DFT results

[r2SCAN] CdGePSb in #160: volume = 27.4 Å³ per atom
[GFN1-xTB (tight binding)] Ti4MoC5 in R-3m, +0.5% uniaxial strain along [0001]: volume = 10.0 Å³ per atom
[CHGNet 0.3.0 (machine-learned potential)] hexagonal close-packed Y: volume = 32.9 Å³ per atom [expt.: volume 33.01 Å³/atom (diffraction)]
[r2SCAN] Mn5Si3 in #193, (0001) biaxial strain, ε = -3%: volume = 10.5 Å³ per atom [expt.: unstrained Mn5Si3 (P63/mcm): volume 12.44 Å³/atom (diffraction)]